DFT results

Task: estimate the PBE result for Tb₂TaB₆ (space group No. 191).
Answer: compression modulus 204 GPa

Q: What does r2SCAN give for BaPbV2O6 (space group I4mm)?
A: The net magnetic moment μ is 0.0 μB/atom.

Task: estimate the r2SCAN result for Mo3S4 (space group P-1).
Answer: max. atomic moment 0.33 μ_B, μ0M 0.06 T, magnitude of the spin polarization at the Fermi level 9 % and energy gain of the FM state over the most stable alternative spin configuration 0.0 meV per magnetic atom

Task: estimate the r2SCAN result for ZnPt(CN)₂ (space group No. 63).
Answer: formation enthalpy 0.1 eV/atom

Task: estimate the PBE result for gamma-ZrH (space group P42/mmc).
Answer: volume per atom 13 Å³/atom
Measurements on it find a volume of 13.01 Å³/atom (diffraction).

Task: estimate the HSE06 result for Ag₂MgO₂ (space group No. 92).
Answer: calculated direct band gap 1.79 eV

Task: estimate the r2SCAN result for RuOsB₂ (space group No. 44).
Answer: volume per atom 10 Å³/atom

Q: What does the filling of voids (a learned potential's choice of filling) give for Cr₃O₈ (space group No. 2) (element: Li)?
A: The inserted Li per f.u. is 1.

Task: estimate the r2SCAN result for La2V2As2O3 (space group I4/mmm).
Answer: net magnetic moment μ 0.0 μB/atom

Q: What does HSEsol give for LuCu₂BS₄ (space group No. 121)?
A: The volume per atom is 16 Å³/atom.

Q: What does r2SCAN+rVV10 give for BrCl (bromine(I) chloride) (space group No. 55)?
A: The calculated band gap is 1.7 eV.

Task: estimate the r2SCAN+D4 with independent particles and HSE06's gap, at 589 nm result for Y₇Te₈I₅ (space group No. 8) (gap: HSE06, wavelength: 589, thickness: 500).
Answer: refractive index at 589 nm 2.85 and Δn at 589 nm 0.259

Task: estimate the r2SCAN+U result for Rb₂Mn₄O₃F₉ (space group No. 146).
Answer: net magnetic moment μ 0.8 μB/atom

Task: estimate the r2SCAN result for Cs₄LaTaP₄ (space group No. 23).
Answer: net magnetic moment μ 0.0 μB/atom

Q: What does r2SCAN give for Ti4N5 (space group I4/m)?
A: The energy relative to competing phases is 39 meV/atom.

Task: estimate the HSE06 result for PbAu₂F₈ (space group No. 97).
Answer: calculated direct band gap 4.35 eV, calculated E_gap with SO coupling 3.89 eV, mass per unit volume 6.47 g/cm3 and energy relative to competing phases -59 meV/atom

Q: What does r2SCAN+D4 give for BiAlBr₄ (space group No. 144)?
A: The net magnetic moment μ is 0.0 μB/atom.

Q: What does r2SCAN+rVV10 give for CaBiI₃ (space group No. 11)?
A: The mass per unit volume is 5.20 g/cm3 and the crystal binding energy relative to isolated atoms is 3.04 eV/atom.

Q: What does r2SCAN+rVV10 give for RbNbTe₃ (space group No. 52)?
A: The net magnetic moment μ is 0.0 μB/atom.

Task: estimate the r2SCAN result for Sc₄NiPt (space group No. 11).
Answer: volume per atom 20 Å³/atom

Task: estimate the HSE06 result for YThPSe3 (space group P21/m).
Answer: calculated band gap 0.0 eV

Task: estimate the r2SCAN result for Nb₄CoSi (space group No. 124).
Answer: shear modulus G 108 GPa and modulus of elasticity 275 GPa

Q: What does r2SCAN give for Cs4I3Cl (space group P4/mmm)?
A: The mass per unit volume is 4.32 g/cm3, the energy relative to competing phases is 17 meV/atom and the crystal binding energy relative to isolated atoms is 2.85 eV/atom.

Task: estimate the HSEsol result for Cs2GeI2Cl2 (space group Fmm2).
Answer: calculated band gap 2.9 eV